DFT results

r2SCAN+rVV10 run on Sb(TeO3)Br (space group P3m1, #156) finished: calculated band gap = 2.3 eV
GGA-PBEsol run on La6YTh (space group Fm-3m, #225) finished: density = 7.25 g/cm³, states at Fermi level = 1.83 per eV per atom
derived from perturbation theory for the dielectric response (r2SCAN) run on Ca2PdTe (space group R-3m, #166) finished: largest principal refractive index = 3.68, mean Born charge of Pd = -1.63 e
phonons alone in r2SCAN, at 300 K run on SrCoSi (space group P4/nmm, #129) finished: mean free path of electrons at 300 K in r2SCAN = 12.7 nm
r2SCAN+rVV10 run on NaBaLaCl6 (space group P3, #143) (remark: without LO-TO splitting) finished: highest zone-center phonon frequency = 235 cm-1
r²SCAN run on K2ZrV2O8 (space group P-3, #147) finished: net magnetic moment = 0.0 μB/atom
r2SCAN with spin-orbit coupling run on KLuZnPo3 (space group Cmcm, #63) finished: spin splitting at the valence edge in r2SCAN = 0.000 meV, Rashba coefficient of the valence edge in r2SCAN = 0.00 eV Å, spin splitting at the conduction edge in r2SCAN = 0.000 meV, Rashba coefficient of the conduction edge in r2SCAN = 0.00 eV Å, valley splitting of the valence edge in r2SCAN = 0.000 meV
r²SCAN run on Ba2Rh2I (space group P63/mmc) (remark: the magnetic order is undecided) finished: net magnetic moment = 0.2 μB/atom
r2SCAN+rVV10 run on AgSrO2 (space group P4/mmm) finished: least plasma energy over polarisations = 0.73 eV, share of sunlight that a flat surface absorbs = 52 %, plasmonic quality −ε1/ε2 at 633 nm = 0.48, reflectance at 633 nm = 52 %
r2SCAN+rVV10 run on Al2TeS4 (space group P42/mnm, #136) finished: density = 3.07 g/cm³, energy above competing phases = 31 meV/atom, cohesive energy = 4.05 eV/atom
r2SCAN+rVV10 run on tribasic sodium phosphate (Na3PO4) (space group Pmn21, #31) finished: static dielectric constant = 4
r²SCAN run on YbCdSn (space group P-62m, #189) finished: calculated band gap = 0.0 eV; vs measured: band gap = 0 eV (a metal, no gap)